When Zn5S4Se (Cm, No. 8) is calculated with PET-OMat-S (machine-learned potential), the formation energy per atom is -0.79 eV/atom.
When ZrSiO4 (Pmma) (on the lattice of TiSiO4) is calculated with GGA-PBE, the average distance from each atom to its closest neighbor is 1.670 Å and the ⟨d⟩ from the Zr site to its 4 NNs is 1.872 Å.
We ran GGA-PBEsol on zinc-blende GaN (F-43m) (+1% biaxial strain in the (110) plane) and found that its volume is 11.5 Å³/atom. In experiments on unstrained GaN (P63mc), the volume is 11.52 Å³/atom (diffraction).
We ran GGA-PBEsol on SrCaZr2O6 (I-42m, No. 121) and found that its calculated density is 5.050 g cm⁻³, its average distance from each atom to its closest neighbor is 2.169 Å, its a-axis lattice constant is 5.677 Å, its c-axis length is 8.287 Å and its ⟨d⟩ from the Zr site to its 6 NNs is 2.082 Å.
When Ta2Si3C5 (R3m) is calculated with LAK (remark: doubtful: it includes the strain energy of another functional's geometry), the formation energy per atom is -0.10 eV/atom.
When WMoSe6 (Amm2, No. 38) is calculated with HSE03, the theoretical band gap is 0.00 eV.
When TiSiO4 (titanium orthosilicate) (Cmmm, No. 65) is calculated with DFT-LDA (remark: without LO-TO splitting), the maximum zone-center phonon frequency (no LO-TO splitting) is 870 cm⁻¹.
We ran PET-OMat-S (machine-learned potential) on NbC (columbium carbide) (F-43m, No. 216) (uniaxial strain ε = +0.75% along [111]) and found that its volume is 14.4 Å³/atom. Measurements on unstrained NbC (Fm-3m) find a volume of 11.16 Å³/atom (diffraction).
When SnGe5N8 (Pm) (-1.2% biaxial strain in the (001) plane) is calculated with GGA-PBEsol, the strain energy per atom is 3.317 meV atom⁻¹ and the mean biaxial stress (tension positive) is -3.273 GPa.
We ran revPBE on MnFe2Ni (P4/mmm) (+2% uniaxial strain along [001]) (remark: doubtful) and found that its magnetic moment per atom is 0.70 μB per atom.
We ran PET-OMAD-S (machine-learned potential) on cubic perovskite strontium zirconium trioxide and found that its speed of sound (longitudinal, polycrystalline) is 7.177 km/s, its transverse elastic wave velocity in the polycrystal is 4.077 km/s and its Debye temperature from elastic constants is 559.0 K.
We ran rev-vdW-DF2 on MoSeTe (P-6m2) (-2% biaxial strain in the (0001) plane) and found that its a-axis lattice constant is 3.347 Å, its c-axis length is 13.68 Å, its calculated density is 7.571 g cm⁻³, its average distance from each atom to its closest neighbor is 2.626 Å, its shortest center-to-vertex distance in the Mo coordination polyhedron is 2.550 Å and its longest center-to-vertex distance in the Mo coordination polyhedron is 2.703 Å.
We ran GGA-PBEsol on Pb2HfZrO6 (P4/mmm, No. 123) and found that its lowest optical phonon frequency at Γ (imaginary shown as negative) is -123.5 cm⁻¹.
When GaAlO3 (R3c, No. 161) (under biaxial strain of +1% in the (0001) plane) is calculated with DFT-LDA, the out-of-plane strain ε_⊥ for the (0001) orientation is -0.646 %.
We ran EAM (force field) on FeCo2Pd (P4mm, No. 99) and found that its bulk modulus B is 173 GPa.
When Pb2STe (R-3m) is calculated with GGA-PBEsol, the calculated density is 8.134 g cm⁻³, the average distance from each atom to its closest neighbor is 3.033 Å, the a-axis lattice constant is 4.362 Å, the c-axis length is 21.34 Å and the ⟨d⟩ from the Pb site to its 6 NNs is 3.087 Å.
When Ga4SbP3As2 (Cm, No. 8) (under biaxial strain of +2% in the (001) plane) is calculated with GGA-PBEsol, the strain energy per atom is 4.040 meV atom⁻¹ and the mean biaxial stress (tension positive) is 1.450 GPa.
We ran r²SCAN+rVV10 on Li2TiWO6 (P4/mmm, No. 123) (remark: doubtful) and found that its hole effective mass (harmonic mean over directions) is 1.374 m_0.
When Ag2BrI (C2/m, No. 12) (shear strain of +3.6% between the [010] and [100] directions) is calculated with PBE+D3(BJ), the theoretical minimum direct band gap is 0.794 eV.
We ran rVV10 on CdO (P4/nmm) (on the lattice of SnO) and found that its theoretical band gap is 0.00 eV. As measured, unstrained CdO (Fm-3m) has an optical gap of 2.5 eV (direct).
When rock-salt CaS (Fm-3m) is calculated with PET-OMat-S (machine-learned potential), the formation energy per atom is -2.16 eV/atom. In experiments on CaS (Fm-3m), the formation enthalpy is -482 kJ/mol (cubic).
We ran r²SCAN on TiTaVSi6 (P2, No. 3) (under biaxial strain of -1% in the (001) plane) and found that its DOS near E_F (about ±0.2 eV) is 0.266 states/eV per atom, its strain energy per atom is 4.101 meV atom⁻¹ and its mean biaxial stress (tension positive) is -4.808 GPa.
We ran PET-MAD-S 1.6 (machine-learned potential) on KLaTiNbO6 (F-43m, No. 216) (uniaxial strain ε = +0.8% along [111]) and found that its strain energy per atom is 0.310 meV atom⁻¹ and its σ (uniaxial, tension positive) is 1.164 GPa.
We ran GGA-PBEsol on ScInN2 (R-3m, No. 166) and found that its static relative permittivity is 42.9.